| compound | symmetry | observed | theory | average volume per atom [Å³ per atom] |
|---|---|---|---|---|
| cubic HfOs3B | Pm-3m | - | r2SCAN | 14 |
| triclinic Hg4BClF3 | P1 | - | r2SCAN+rVV10 | 21 |
| tetragonal Sr(HF2)2 | P4/mmm | - | r2SCAN | 13 |
| orthorhombic LiPa3S8 | Amm2 | - | r2SCAN+rVV10 | 26 |
| trigonal TiMoBAs | P-3m1 | - | r2SCAN | 14 |
| cubic LiYZnAl | F-43m | - | r2SCAN | 18 |
| cubic LiTiRuGe | F-43m | - | r2SCAN | 14 |
| trigonal NaLiB2C2N2H6 | P-3m1 | - | HSE06 | 11 |
| orthorhombic K2PtAs2 | Cmcm | - | r2SCAN+rVV10 | 29 |
| cubic CeNiGe | F-43m | CeNiGe (Pnma): volume = 18.83 Å³/atom (diffraction) | r2SCAN | 20 |
| monoclinic RbTe4 | P2_1/c | - | r2SCAN+rVV10 | 40 |
| monoclinic KNa(NO2)2 | C2/m | - | r2SCAN | 16 |